Calculated properties

crystal, symmetry, system, functional, remark, result, experimental value
orthorhombic ordered W0.6Mo0.4Si2, Fmmm, strained +3.6% in shear between [100] and [001], r2SCAN meta-GGA, -, N(E) within ~0.4 eV of EF 0.106 states/eV per atom; strain energy per atom 8.623 meV atom⁻¹; tangential stress 5.762 GPa, -
hexagonal ordered Mg0.5Zn0.5, P63/mmc, -, DFT-LDA, -, N(E) within ~0.4 eV of EF 0.337 states/eV per atom, -
rhombohedral CoNi4Si10, R-3m, -1% [0001] uniaxial strain, DFT (PBE), -, "N(E) within ~0.4 eV of EF 0.239 states/eV per atom; strain energy per atom 0.927 meV atom⁻¹; σ (uniaxial, tension positive) -2.326 GPa", -
CoSb2O6, P42/mnm, -, DFT (PBEsol), -, N(E) within ~0.4 eV of EF 0.259 states/eV per atom; spin polarisation in the vicinity of the Fermi level -85.50 %; maximum site-projected spin moment 2.584 Bohr magnetons, "ordered moment 3.3 μB (powder, for Co, neutron diffraction)"
HfNb2TiO8, Pm, "+2.4% uniaxial strain along [100], other dimensions held", r2SCAN meta-GGA, -, "N(E) within ~0.4 eV of EF 0.433 states/eV per atom; strain energy per atom 5.694 meV atom⁻¹; σ (uniaxial, tension positive) 7.088 GPa", -
monoclinic ordered Si0.5Ge0.25Sn0.25, Cm, "(001) biaxial strain, ε = +0.5%", DFT (PBE), -, N(E) within ~0.4 eV of EF 0.087 states/eV per atom; strain energy per atom 0.583 meV atom⁻¹; half-trace of the in-plane stress tensor (compression negative) 0.755 GPa, -
monoclinic WMo2N3, Cm, -, r2SCAN meta-GGA, -, N(E) within ~0.4 eV of EF 0.446 states/eV per atom; relative energy vs. the C2/m ordering with 33% heteroatomic pairs -0.043 meV atom⁻¹, -
cubic Si3P4, I-43d, -, DFT-LDA, doubtful, N(E) within ~0.4 eV of EF 0.281 states/eV per atom, -
tetragonal La3FeAl2O9, P4/mmm, -, DFT-LDA, -, N(E) within ~0.4 eV of EF 0.187 states/eV per atom; spin polarisation in the vicinity of the Fermi level -55.81 %, -
orthorhombic TaMo3S8, Pmm2, -, r²SCAN+rVV10, doubtful, N(E) within ~0.4 eV of EF 0.210 states/eV per atom, -
orthorhombic NbW2MoS8, Pmm2, "(010) biaxial strain, ε = +1%", r²SCAN+rVV10, -, N(E) within ~0.4 eV of EF 0.211 states/eV per atom, -
orthorhombic Zr5TiN6, Pmmm, "(001) biaxial strain, ε = -3%", AM05, -, N(E) within ~0.4 eV of EF 0.331 states/eV per atom, -